Comparing methods with experiment: volume

### α-ThC2 (C2/c)
| source | value | notes |
|---|---|---|
| PBE | 15.62 Å³/atom | calculated |
| LDA | 14.84 Å³/atom | calculated |
| PBE0 | 15.47 Å³/atom | calculated |
| HSE06 | 15.44 Å³/atom | calculated |
| r2SCAN | 15.67 Å³/atom | calculated |
| experiment | 14.69 Å³/atom | diffraction |

### LiUO2(AsO4)·4H2O (P4/n)
| source | value | notes |
|---|---|---|
| r2SCAN+rVV10 | 10.54 Å³/atom | calculated |
| r2SCAN+D4 | 10.65 Å³/atom | calculated |
| experiment | 11.02 Å³/atom | diffraction |

### K4CaU3O12 (Im-3m)
| source | value | notes |
|---|---|---|
| PBE | 16.31 Å³/atom | calculated |
| r2SCAN | 15.91 Å³/atom | calculated |
| experiment | 15.76 Å³/atom | diffraction |

### 6H perovskite NaBa3Os2O9
| source | value | notes |
|---|---|---|
| r2SCAN | 14.35 Å³/atom | calculated |
| experiment | 14.35 Å³/atom | 293 K, diffraction |